Simulation summary

PET-OMAD-S (machine-learned potential) predicts that HfOsSi (space group P-62m) (+2.4% uniaxial strain along [11-20], other dimensions held) has a strain energy of 9.948 meV atom⁻¹ and a uniaxial stress (+ tensile, − compressive) of 8.413 GPa.
LDA predicts that cubic ZrTe2 (space group Pa-3) has a bulk modulus B_0 of 74 GPa.
HSE06 gives orthorhombic ordered In0.5Ga0.5Se0.25Te0.75 (space group Fmm2) a computed minimum direct band gap of 0.917 eV.
HSE06 predicts that ScHO2 (space group Cmc21) (at 2 GPa) has a computed minimum direct band gap of 6.240 eV.
GW (G0W0@PBE) gives trigonal LaYO3 (space group P3m1) (+1% uniaxial strain along [11-20]) a computed minimum direct band gap of 5.928 eV.
PBE predicts that Ga2NP (space group P3m1) has an atomic volume of 16.1 Å3/atom.
PBE predicts that HfO2 (space group Pbca) has an atomic volume of 13.2 Å3/atom. As measured, HfO2 (Pbca) has a volume of 11.04 Å³/atom (diffraction).
LDA predicts that ZnSiSb2 (space group P3m1) has a D(E) averaged from about 0.2 eV below to about 0.2 eV above E_F of 0.309 states/eV per atom and a ⟨v_F⟩ of 3.909 10⁵ m/s.
r2SCAN gives orthorhombic Fe2OSe (space group Cmmm) (+2% biaxial strain in the (001) plane) a D(E) averaged from about 0.4 eV below to about 0.4 eV above E_F of 0.370 states/eV per atom and a largest atomic spin magnetic moment of 3.014 μB.
PBE predicts that Y2MnIr2Al9 (space group Cmcm) has a unit-cell parameter a of 12.96 angstrom, a unit cell dimension b of 7.672 angstrom and a cell parameter along the c axis of 9.489 angstrom.
PBEsol gives orthorhombic PdCoSi2 (space group Pmc21) a D(E) averaged from about 0.2 eV below to about 0.2 eV above E_F of 0.295 states/eV per atom.
PBEsol predicts that LiAg7 (space group Fm-3m) (remark: without LO-TO splitting) has a highest Γ-point phonon frequency of 318 1/cm.
HSE06@PBE gives an atomically thin sheet of BiSbTe3 (remark: doubtful) an EA of 4.03 eV.
SevenNet-0 (machine-learned potential) gives alpha-HFeO2 (+3% biaxial strain in the (010) plane) an atomic volume of 9.3 Å3/atom. Measurements on unstrained HFeO2 (Pnma) find a volume of 8.55 Å³/atom (298 K, diffraction).
PBEsol predicts that SnSi7 (space group I-42m) has an orientationally averaged effective hole mass (harmonic average) of 0.195 m_0.
LDA predicts that tetragonal La2ZnTi3O10 (space group I-4m2) has a computed VBM–CBM gap of 1.99 eV.
PBE predicts that hexagonal La2O2S (space group P-3m1) (+2.25% shear strain between [11-20] and [1-100]) has a mean nearest-neighbour (NN) spacing of 2.542 angstrom, a distance from sulfur to the closest atom in its first coordination shell of 3.033 angstrom and a distance from sulfur to the furthest atom in its first coordination sphere of 3.069 angstrom.
PBE predicts that tetragonal ordered Ba0.5Sr0.5NbO3 (space group P4/mmm) (+3% biaxial strain in the (100) plane, other dimensions held) (remark: doubtful) has a strain energy of 29.23 meV atom⁻¹.
PET-MAD-S 1.6 (machine-learned potential) gives orthorhombic SrHfO3 (space group Imma) (+0.5% uniaxial strain along [100]) a strain energy of 0.249 meV atom⁻¹ and a uniaxial stress (+ tensile, − compressive) of 1.188 GPa.
PET-OMat-S+D3(BJ) (machine-learned potential) predicts that orthorhombic ordered TiNCl0.5Br0.5 (space group Pmm2) has a lowest zone-center optical phonon frequency (negative if imaginary) of 77.65 1/cm.
rev-vdW-DF2 gives orthorhombic PbO (space group Cmc21) (on the lattice of SnO) an orientationally averaged effective hole mass (harmonic average) of 1.493 m_0.
r2SCAN gives CuPt-type In0.5Al0.5P an atomic volume of 23.0 Å3/atom.
PBEsol gives monoclinic Na4RuIrO6 (space group C2) (at 6 GPa) a unit-cell parameter a of 5.347 angstrom, a unit cell dimension b of 9.254 angstrom, a cell parameter along the c axis of 5.461 angstrom, a calculated density of 6.267 g/cm3, a mean nearest-neighbour (NN) spacing of 2.081 angstrom and a distance from iridium to the closest atom in its first coordination shell of 2.030 angstrom.
HSEsol predicts that monoclinic ordered PbS0.25Se0.25Te0.5 (space group P2/m) has a computed minimum direct band gap of 0.952 eV.